PET-OMAD-S (machine-learned potential) run on InBN2 in P3m1 finished: V/N = 10.5 A^3/atom
PBEsol run on Mg2Cd2Te3Se in C2, -1% biaxial strain in the (001) plane finished: hole effective mass (harmonic mean over directions) = 0.281 mₑ, strain energy = 1.085 meV/atom, average in-plane normal stress (+ tensile, − compressive) = -0.500 GPa
CHGNet 0.3.0 (machine-learned potential) run on MgZnO2 in R-3m, +2.4% biaxial strain in the (0001) plane, other dimensions held finished: strain energy = 12.50 meV/atom, average in-plane normal stress (+ tensile, − compressive) = 8.074 GPa
CHGNet 0.3.0+D3(BJ) (machine-learned potential) run on rhombohedral diantimony tritelluride (Sb₂Te₃) in R3̄m, no. 166, biaxially strained by -0.5% in the (0001) plane (remark: without LO-TO splitting) finished: highest-frequency Γ mode without LO–TO splitting = 126 cm^-1 [experiment: unstrained Sb2Te3 (rhombohedral, R-3m): highest zone-centre phonon 165 cm⁻¹ (Raman spectroscopy)]
PBE run on trigonal MoWCr₂N₄ in P3m1, no. 156, ordered, space group P3m1, 9% unlike pairs finished: unit-cell parameter a = 2.791 Å, lattice parameter c = 10.92 Å, density = 9.917 g/cc, average nearest-neighbour interatomic distance = 2.092 Å
MACE-MPA-0 (machine-learned potential) run on rhombohedral PbBi₂NiO₆ in R3, no. 146 finished: c44 = 43.60 GPa, Poisson's ratio (Voigt–Reuss–Hill average) = 0.321, longitudinal acoustic velocity (polycrystalline average) = 4.023 km s⁻¹, v_t (polycrystal) = 2.064 km s⁻¹, Debye temperature from elastic wave velocities = 284.0 K
PET-OMat-S (machine-learned potential) run on Ti2AgIn in P4mm (remark: doubtful: the cell is unstable against strain in DFT) finished: modulus of rigidity (Hill average) = 30.44 GPa, modulus of elasticity (Hill average) = 82.54 GPa, c11 = 112.5 GPa, c12 = 103.5 GPa, c13 = 75.58 GPa, c33 = 126.6 GPa
rev-vdW-DF2 run on CdPbPCl in P3m1 finished: density = 6.325 g/cc, average nearest-neighbour interatomic distance = 2.814 Å, unit-cell parameter a = 3.419 Å, lattice parameter c = 20.03 Å, mean distance d_avg of the 3 nearest atoms from the Pb site = 2.840 Å
PBEsol run on rhombohedral YC₃O₆H₃ in R3m, no. 160 finished: density = 3.071 g/cc, average nearest-neighbour interatomic distance = 1.279 Å, unit-cell parameter a = 10.35 Å, lattice parameter c = 3.918 Å, mean distance d_avg of the 9 nearest atoms from the Y site = 2.427 Å
PBEsol run on cubic AlFe₃C in Pm3̄m, no. 221, cell parameters taken from Ti₃AlC finished: density of states within about 0.2 eV of the Fermi energy = 1.145 states/eV per atom, spin polarization near the Fermi level = -63.74 %, largest local spin magnetic moment μ_spin = 2.182 μ_B
SevenNet-0 (machine-learned potential) run on trigonal B₂NP in P3m1, no. 156 finished: lowest q = 0 optical phonon frequency ν_opt (minus sign if imaginary) = 248.0 cm^-1
PBEsol run on tetragonal gold dioxide (AuO₂) in I4₁/amd, no. 141 finished: density of states within about 0.2 eV of the Fermi energy = 0.408 states/eV per atom
PBEsol run on tetragonal FeNdLaO₄ in I4mm, no. 107 finished: V/N = 13.5 A^3/atom
revPBE run on LiGaS2 in Fdd2 (remark: doubtful: it includes the strain energy of another functional's geometry) finished: ΔE relative to the Pmn21 configuration = -89.48 meV/atom
PBE+U run on V2InSe2O10 in P1 finished: net magnetization = 0.20 μ_B/atom
PBEsol run on WCrSb2 in P-6m2 (remark: not the ground state) finished: density of states within about 0.2 eV of the Fermi energy = 0.671 states/eV per atom, average Fermi velocity = 2.810 10⁵ m/s, spin polarization near the Fermi level = -2.01 %, largest local spin magnetic moment μ_spin = 2.617 μ_B
PBEsol run on monoclinic Sc₃Y₂N₅ in C2/m, no. 12, biaxially strained by +1.5% in the (001) plane finished: V/N = 12.8 A^3/atom
PBEsol run on tetragonal niobium monoarsenide (NbAs) in I4₁md, no. 109 finished: density = 8.118 g/cc, average nearest-neighbour interatomic distance = 2.604 Å, unit-cell parameter a = 3.440 Å, lattice parameter c = 11.60 Å, mean distance d_avg of the 6 nearest atoms from the As site = 2.608 Å [experiment: density 7.93 g/cm³ (tetragonal), a = 3.454, c = 11.684 Å (tetragonal, powder, 300 K, synchrotron XRD)]
r²SCAN run on ReMoWS₆, two-dimensional (2D) nanosheet, in-plane uniaxial ε = -1.2%, ⊥ shortest lattice translation finished: work function = 4.26 eV
WC run on 24R-SiC in R3m finished: calculated energy gap = 1.63 eV [experiment: band gap 2.73 eV (24R)]
PET-OMat-S (machine-learned potential) run on orthorhombic ordered Ge₀.₅Si₀.₅O₂ in Cmmm, no. 65, P = 3 GPa finished: V/N = 8.8 A^3/atom
PBE0@PBE run on monoclinic Ga₂PbO₄ in Cc, no. 9, biaxially strained by -1.5% in the (001) plane finished: calculated energy gap = 5.49 eV
PBEsol run on Zn4S3Se in Pm finished: low-frequency dielectric constant = 9.2
PBEsol run on monoclinic Zr₂Hf₅C₇ in C2/m, no. 12 finished: density of states within about 0.4 eV of the Fermi energy = 0.150 states/eV per atom